Simulation summary

When YAu2Ge2 (space group I4/mmm, #139) (P = 6 GPa) is calculated with HSEsol, the volume is 18.3 Å³/atom.
When MgIn2GeN4 (space group Pm, #6) is calculated with DFT-r2SCAN, the volume is 13.8 Å³/atom.
When CsTlAg2Br3Cl (space group P1, #1) is calculated with DFT-r2SCAN, the volume is 34.9 Å³/atom.
We ran PBEsol+D3 on AsOF (space group P-1, #2) (P = 8 GPa) and found that its volume is 11.9 Å³/atom.
When CdAl2 (space group Fm-3m, #225) is calculated with DFT-PBEsol, the volume is 20.7 Å³/atom.
When CuZr2 (space group C2/m, #12) (P = 5 GPa) is calculated with DFT-r2SCAN, the volume is 18.7 Å³/atom. Measurements on CuZr2 (I4/mmm) at ambient pressure find a volume of 19.33 Å³/atom (diffraction).
We ran DFT-PBEsol on Ti6ZnAs2 (space group P-62m, #189) and found that its volume is 15.6 Å³/atom.
We ran Stillinger-Weber (force field) on ordered Cd0.5Hg0.5S0.25Se0.75 (space group P3m1, #156) and found that its volume is 27.2 Å³/atom.
When LuBrI2 (space group P21/m, #11) is calculated with r2SCAN+D3(BJ), the volume is 36.8 Å³/atom.
We ran PET-MAD-S 1.6 (machine-learned potential) on In4GaAs5 (space group I-4) and found that its volume is 27.2 Å³/atom.
We ran DFT-PBEsol on Mo7Al (space group Cmmm, #65) and found that its volume is 15.2 Å³/atom.
When ordered Zr0.5Ti0.5ZnCuIn (space group P-4m2, #115) is calculated with DFT-r2SCAN, the volume is 16.4 Å³/atom.